Q: What does LDA give for Na2GeCl4 (space group Cmmm)?
A: The B$_{0}$ is 21 GPa.

Q: What does PBEsol give for Pd3Bi (space group Pmmn) (on the lattice of Pd3Sn)?
A: The density of states within about 0.2 eV of the Fermi energy is 0.539 states/eV per atom.

Task: estimate the r²SCAN result for As$_{2}$O$_{7}$Sc$_{2}$Sr (space group R32).
Answer: static dielectric constant κ 7.1

Q: What does PBEsol give for SnGeSi4 (space group Imm2) (remark: doubtful: the gap is so narrow that the bands may be inverted)?
A: The effective mass of electrons is 0.28 m_0.

Task: estimate the PET-OMat-S (machine-learned potential) result for ordered CeZnAl$_{2}$Si$_{0.5}$Ge$_{0.5}$ (space group Amm2).
Answer: lowest optical-branch frequency at the BZ center (negative for an imaginary mode) 81.66 cm⁻¹

Task: estimate the r²SCAN result for Al$_{2}$Co$_{3}$Zr (space group P4/mmm).
Answer: density of states within about 0.2 eV of the Fermi energy 0.499 states/eV per atom

Task: estimate the HISS result for Pt$_{8}$Sc (space group I4/mmm).
Answer: density of states within about 0.2 eV of the Fermi energy 0.687 states/eV per atom

Q: What does G0W0+BSE give for AsBa$_{2}$LaO$_{6}$ (space group Fm-3m) (remark: doubtful)?
A: The binding energy E$_{b}$ of the lowest-energy direct exciton is 0.550 eV and the index of refraction n at a wavelength of 589 nm accounting for electron-hole attraction is 2.057.

Q: What does HISS+SOC give for ordered Cd$_{0.5}$Zn$_{0.5}$S$_{0.75}$Se$_{0.25}$ (space group Pm)?
A: The calculated direct gap E$_{g}$,dir is 2.793 eV.

Task: estimate the SG4 result for Au$_{2}$InMg$_{3}$ (space group P4/mmm).
Answer: density of states within about 0.2 eV of the Fermi energy 0.271 states/eV per atom

Q: What does MACE-MPA-0+D3(BJ) (machine-learned potential) give for α-quartz GeO2 (space group P3121) (-1.6% uniaxial strain along [1-100])?
A: The strain energy per atom is 0.644 meV atom⁻¹ and the uniaxial stress (tension positive) is -0.949 GPa.

Q: What does r²SCAN give for calcium indium oxide (CaIn$_{2}$O$_{4}$) (space group Fd-3m) (under biaxial strain of -3.6% in the (001) plane, other dimensions fixed) (remark: without LO-TO splitting)?
A: The highest Γ-point phonon frequency is 655 cm⁻¹.

Q: What does PBEsol give for Ag$_{2}$CdGeSeTe$_{3}$ (space group Cm)?
A: The E$_{f}$ is -0.14 eV/atom.

Q: What does PET-OMat-S (machine-learned potential) give for Mo$_{3}$Ru (space group P2/m)?
A: The E$_{f}$ is 0.12 eV/atom.

Task: estimate the PBEsol+U result for GaVO4 (space group I41/a).
Answer: effective mass of electrons 1.90 m_0

Task: estimate the HSE06 result for CaCu (space group Cmcm).
Answer: density of states within about 0.2 eV of the Fermi energy 0.455 states/eV per atom and average v$_{F}$ 6.144 10⁵ m/s

Q: What does rVV10 give for nickel thiogallate (NiGa$_{2}$S$_{4}$) (space group C2/m) (uniaxially strained by -3% along [010])?
A: The longest S bond length in the first coordination shell is 2.420 angstrom and the average Poisson strain is 0.692 %.

Task: estimate the r2SCAN+SOC result for AlAsGa$_{3}$N$_{3}$ (space group P3m1).
Answer: average volume per atom 13.5 A^3/atom

Q: What does PBEsol give for AgGaTe2 (space group P-4m2)?
A: The second-order elastic constant C$_{44}$ is 23.21 GPa, the Poisson's ratio (Hill) is 0.353, the longitudinal sound velocity v$_{l}$ (polycrystalline) is 3.419 km/s, the transverse wave speed c$_{T}$ in a polycrystalline solid is 1.631 km/s and the Debye temperature derived from elastic moduli is 175.9 K.
Experiment gives AgGaTe2 (I-42d) a longitudinal speed of sound of 2.99 km/s and a Debye temperature of 182 K (calorimetric, low-temperature heat capacity).

Q: What does PET-MAD-S 1.6 (machine-learned potential) give for CuIrW$_{2}$ (space group Cmmm) (remark: without LO-TO splitting)?
A: The highest Γ-point phonon frequency is 210 cm⁻¹.

Task: estimate the HSE06 result for ordered Hg$_{0.75}$Zn$_{0.25}$S$_{0.75}$Te$_{0.25}$ (space group R3m).
Answer: average volume per atom 26.5 A^3/atom

Task: estimate the optB88-vdW result for HgAl4As4Se (space group R3m) (remark: doubtful: it includes the strain energy of another functional's geometry).
Answer: E$_{f}$ -0.49 eV/atom

Q: What does HSE06 give for CoMoNb$_{2}$ (space group P4/mmm)?
A: The average volume per atom is 15.7 A^3/atom.

Q: What does HSE12s give for dimanganese nitride (Mn$_{2}$N) (space group P6$_{3}$/mmc) (under biaxial strain of +3.6% in the (0001) plane, other dimensions fixed)?
A: The calculated bandgap is 0.00 eV.